Simulation summary

triiron aluminide (Fm-3m, No. 225), +2% biaxial strain in the (001) plane by HSE (remark: doubtful: the run may have ended in a false, metastable or unconverged electronic or spin state; without LO-TO splitting) -> top optical phonon 343 cm-1
Na2CuAs (Cmcm, No. 63), +2% uniaxial strain along [001] by HSE -> lattice constant a 8.826 Å, lattice constant b 7.121 Å, lattice constant c 5.445 Å, density 3.579 g/cm³, mean distance to the nearest neighbour 2.672 Å, shortest distance from As to its first shell of neighbours 2.338 Å
Ir3RhP4S4 (R3, No. 146) by HSE06+BSE -> refractive index at 589 nm with excitons 4.114
In4SiGe3O14 (P1) by r²SCAN (remark: doubtful: the cell isn't fully relaxed) -> energy of formation -2.00 eV/atom
Ba2ZrGeO6 (P4/mmm, No. 123), on the lattice of Ba2ZrSnO6 by GW (G0W0@PBEsol) -> computed band gap 2.75 eV
FeSi-type RuSi (P213) by GGA-PBEsol (remark: without LO-TO splitting) -> top optical phonon 446 cm-1
Rb2KTlI4 (P2/m, No. 10) by DFT-LDA -> energy of formation -1.52 eV/atom
Ag2GaBO4 (I-4, No. 82), -0.75% biaxial strain in the (001) plane by r²SCAN -> energy relative to the unstrained cell 0.499 meV/atom, mean in-plane stress, positive in tension -0.955 GPa
CaAg4P2 (Cmmm, No. 65), at 2.5 GPa by MACE-MPA-0 (machine-learned potential) -> lowest optical phonon at the zone centre (negative if imaginary) 70.81 cm⁻¹
Ti2MoZr6N3 (C2/m, No. 12), -1% uniaxial strain along [010] by r²SCAN -> volume 16.8 Å³/atom
CaNi2PdZn2 (P-3m1, No. 164) by HSE03 -> volume 16.3 Å³/atom
ordered Sr0.5Ca0.5CO3 (R-3, No. 148) by BLYP (remark: doubtful: the cell and its end members may not have kept one structure) -> energy of mixing from CaCO3 and SrCO3 in the R-3c structure -2.584 meV/atom
LaPt2CuSi2 (P-3m1) by r²SCAN -> energy of formation -0.89 eV/atom
TiCu2 (P6/mmm, No. 191) by EAM (force field) -> lowest optical phonon at the zone centre (negative if imaginary) -53.70 cm⁻¹
GaAl2As3 (P3m1), -1% biaxial strain in the (10-10) plane by PBE0-1/3 -> computed smallest direct gap 3.226 eV
Ba2Nb2O7 (C2/m) by SevenNet-l3i5 (machine-learned potential) -> lowest optical phonon at the zone centre (negative if imaginary) 52.85 cm⁻¹
MgPb2Ge2S5 (R3m) by optB86b-vdW (remark: doubtful: the gap is so narrow that the bands may be inverted) -> mean electron mass 0.27 m_e
BaSrCaB2O6 (Cm, No. 8) by SevenNet-0 (machine-learned potential) -> volume 13.7 Å³/atom
Hf3Te2 (I4/mmm), +4.5% uniaxial strain along [100] by GGA-PBEsol -> computed band gap 0.00 eV
Y4S3O4 (Amm2, No. 38) by SevenNet-0+D3(BJ) (machine-learned potential) -> volume 16.8 Å³/atom
MoNiAu2 (P4mm, No. 99) by r²SCAN -> volume 15.1 Å³/atom
ordered AlP0.5As0.25Sb0.25 (Amm2, No. 38) by M06-2X -> computed smallest direct gap 3.457 eV
ZrNbV2N4 (Pmm2) by TM (remark: doubtful: it includes the strain energy of another functional's geometry) -> energy of formation -1.30 eV/atom
RbInW2O8 (P-3m1) by GGA-PBEsol -> static permittivity 6.4
BiNbO4 (P2/c) by HSE12s+SOC (remark: doubtful) -> mean electron mass 1.41 m_e
InAl3AsBi3 (R3m, No. 160) by GGA-PBEsol -> volume 30.9 Å³/atom
K2CaGe2S4 (C2/m, No. 12) by GGA-PBEsol (remark: doubtful) -> static permittivity 22.2
orthorhombic tridymite (silicon(IV) oxide) (C222_1, No. 20), +0.5% biaxial strain in the (001) plane by PET-OMat-S (machine-learned potential) -> volume 15.8 Å³/atom; vs experiment: unstrained SiO2 (C2221): volume = 15.08 Å³/atom (diffraction)
HfSn3O8 (P-4m2), -0.5% uniaxial strain along [001] by HSE -> computed smallest direct gap 4.245 eV
Ti6GaO (R-3, No. 148) by MACE-MPA-0 (machine-learned potential) -> shear modulus (Hill average) 25.24 GPa, Young's modulus (Hill average) 71.13 GPa, elastic constant C11 201.8 GPa, elastic constant C12 103.9 GPa, elastic constant C13 83.14 GPa, elastic constant C33 230.0 GPa
ordered Cd0.5Hg0.25Zn0.25S0.25Te0.75 (Amm2, No. 38) by DFT-LDA -> lowest optical phonon at the zone centre (negative if imaginary) 12.41 cm⁻¹
Cu2InMnSe4 (I-42m, No. 121) by r²SCAN+rVV10 -> computed band gap 0.00 eV